Computed values

We ran GGA-PBEsol on NiCuAl (space group P3m1) and found that its lattice constant a is 2.648 Å, its lattice constant c is 5.960 Å, its density is 6.848 g/cm³, its mean distance to the nearest neighbour is 2.458 Å, its shortest distance from Cu to its first shell of neighbours is 2.513 Å and its longest distance from Cu to its first shell of neighbours is 2.648 Å.
We ran GGA-PBE on MnRuAs (space group P6̄2m) ((0001) plane strained biaxially by -3%) and found that its lattice constant a is 6.325 Å, its lattice constant c is 3.736 Å, its density is 8.887 g/cm³, its mean distance to the nearest neighbour is 2.472 Å, its shortest distance from Ru to its first shell of neighbours is 2.390 Å and its longest distance from Ru to its first shell of neighbours is 2.473 Å. As measured, unstrained MnRuAs (P-62m) has a = 6.518, c = 3.619 Å.